Calculated properties

When rhombohedral Y3Sc3InN7 (R3m) (+1.5% biaxial strain in the (0001) plane) is calculated with PET-OMat-S (machine-learned potential), the energy relative to the unstrained structure is 6.803 meV per atom and the average in-plane stress (tensile positive) is 5.461 GPa.
We ran PBE+D3(BJ) on LuCu2Tl (Fm-3m) and found that its density of states within about 0.2 eV of the Fermi energy is 0.304 states/eV per atom and its mean Fermi velocity ⟨v_F⟩ is 7.989 10⁵ m/s.
When hexagonal GeSiO4 (P63) (at 6 GPa) is calculated with WC, the orientationally averaged effective hole mass (harmonic average) is 1.974 m0.
When orthorhombic SnPbZrNbO6 (Imm2) is calculated with r2SCAN meta-GGA, the density of states within about 0.2 eV of the Fermi energy is 0.247 states/eV per atom.
We ran r2SCAN meta-GGA on monoclinic Hf2ZrGeO8 (P2) and found that its V/N is 13.1 A^3/atom.
When trigonal MgCdZnO3 (P3m1) is calculated with DFT (PBEsol), the V/N is 13.2 A^3/atom.
When Mg2SnGeO6 (R3) (-0.8% uniaxial strain along [1-100]) is calculated with DFT (PBEsol), the average lateral strain is 0.231 %.
We ran DFT-LDA on 2H beta-gallium(II) selenide (at 0.5 GPa) and found that its calculated band gap is 0.79 eV. Experiment gives GaSe (P63/mmc) at ambient pressure a band gap of 1.92 eV (powder, diffuse reflectance).
When Co2Ni3Cu2 (R3m) (-3% biaxial strain in the (0001) plane) is calculated with DFT (PBE), the density of states within about 0.2 eV of the Fermi energy is 0.947 states/eV per atom, the spin polarization near the Fermi level is -62.25 %, the maximum spin magnetic moment on a single atom is 1.739 Bohr magnetons, the energy relative to the unstrained structure is 27.82 meV per atom and the average in-plane stress (tensile positive) is -14.36 GPa.
We ran MACE-MPA-0 (machine-learned potential) on cubic Sr2HfTiO6 (Fm-3m) and found that its V/N is 13.2 A^3/atom.
When Ag3IBr2 (P-3m1) is calculated with MACE-MPA-0 (machine-learned potential), the isotropic shear modulus μ (Hill approximation) is 8.60 GPa, the modulus of elasticity (Hill average) is 24.01 GPa, the C11 is 50.78 GPa, the C12 is 33.24 GPa, the C13 is 32.76 GPa and the C33 is 48.45 GPa.
We ran PET-OMat-S (machine-learned potential) on OsSi (Pm-3m) and found that its V/N is 13.0 A^3/atom. In experiments on OsSi (P213), the volume is 13.22 Å³/atom (diffraction).
When rhombohedral ZnGaPS (R3m) is calculated with r2SCAN meta-GGA, the V/N is 20.1 A^3/atom.
When fluoroperovskite cesium calcium fluoride (+1% biaxial strain in the (001) plane) is calculated with DFT (PBE), the electron band mass is 0.46 m0.
When trigonal PtSTe (P3m1) (at 1 GPa) is calculated with vdW-DF-cx, the V/N is 20.4 A^3/atom.
We ran DFT (PBEsol) on alpha-cristobalite silicon dioxide (P41212) (+2.4% biaxial strain in the (001) plane) and found that its V/N is 15.8 A^3/atom. Measurements on unstrained SiO2 (P41212) find a volume of 14.11 Å³/atom (10 K, diffraction).
We ran DFT (PBEsol) on cubic ruthenium metal (Fm-3m) and found that its V/N is 13.4 A^3/atom. In the lab, Ru (P63/mmc) shows a volume of 13.55 Å³/atom (diffraction).
We ran DFT (PBEsol) on LaHg3 (Pm-3m) (remark: without LO-TO splitting) and found that its highest Γ-point phonon frequency is 101 cm⁻¹.
When tetragonal Al4P3As (P-4m2) is calculated with GFN1-xTB (tight binding), the C44 is 45.74 GPa, the Voigt-Reuss-Hill Poisson ratio ν_VRH is 0.284, the Vickers hardness (empirical model) is 5.310 GPa, the polycrystalline longitudinal sound velocity is 6.610 km s⁻¹, the transverse wave speed c_T in a polycrystalline solid is 3.630 km s⁻¹ and the Debye temperature from elastic wave velocities is 433.6 K.
When a 2D form of NbMoSe2Te2 is calculated with r2SCAN meta-GGA (remark: doubtful), the work function φ is 5.13 eV.
We ran vdW-DF on tetragonal lithium scandate (I41/amd) and found that its electron band mass is 0.79 m0.
When Ge4WPbO8 (P2/m) is calculated with DFT (PBEsol), the ρ_calc is 6.053 g/cm^3, the nearest-neighbor distance averaged over all atoms is 1.860 Å, the unit-cell parameter a is 7.650 Å, the lattice parameter b is 3.121 Å, the length of lattice vector c is 9.310 Å and the ∠(a, c) of the conventional cell is 92.36 °.
When trigonal Pb3Se2Te (P-3m1) (-0.75% biaxial strain in the (0001) plane) is calculated with PW91, the V/N is 31.4 A^3/atom.
We ran WC on rhombohedral Cd4MnS5 (R3m) (-1% biaxial strain in the (0001) plane) and found that its maximum spin magnetic moment on a single atom is 4.588 Bohr magnetons, its energy relative to the unstrained structure is 1.448 meV per atom and its average in-plane stress (tensile positive) is -0.946 GPa.
We ran GFN1-xTB (tight binding) on monoclinic C7Sn (Cm) (remark: doubtful: it relaxed to a cell whose proportions differ from the given one's by over 8%) and found that its V/N is 9.1 A^3/atom.
When rhombohedral CaB2CrO6 (R-3) is calculated with PBE+U, the unit-cell parameter a is 4.791 Å and the length of lattice vector c is 15.80 Å.
When ZrWGe (P3m1) is calculated with SCAN, the density of states within about 0.2 eV of the Fermi energy is 0.487 states/eV per atom and the mean Fermi velocity ⟨v_F⟩ is 3.971 10⁵ m/s.
When trigonal HgZnSe2 (P3m1) is calculated with HSE06 hybrid DFT, the calculated band gap is 0.68 eV.
We ran PET-OMat-S (machine-learned potential) on Ir4Cd (R-3m) (+1.5% biaxial strain in the (0001) plane) and found that its energy relative to the unstrained structure is 10.84 meV per atom and its average in-plane stress (tensile positive) is 7.192 GPa.
When hexagonal HfRuN2 (P-6m2) is calculated with r2SCAN meta-GGA (remark: doubtful: it includes the strain energy of another functional's geometry), the formation energy per atom is -0.33 eV atom⁻¹.
We ran GW (G0W0 from PBE) on orthorhombic BaSrSnTiO6 (Pmm2) and found that its calculated E_g^dir is 5.120 eV.
When TlI (Cmcm) is calculated with r2SCAN meta-GGA, the ρ_calc is 6.836 g/cm^3, the nearest-neighbor distance averaged over all atoms is 3.346 Å, the unit-cell parameter a is 4.671 Å, the lattice parameter b is 13.10 Å, the length of lattice vector c is 5.258 Å and the mean Tl-site bond distance (CN = 7) is 3.606 Å. Measurements on it find a density of 7.1 g/cm³ (yellow rhombic) and a = 4.582, b = 12.92, c = 5.251 Å (diffraction, on the paper's own axes).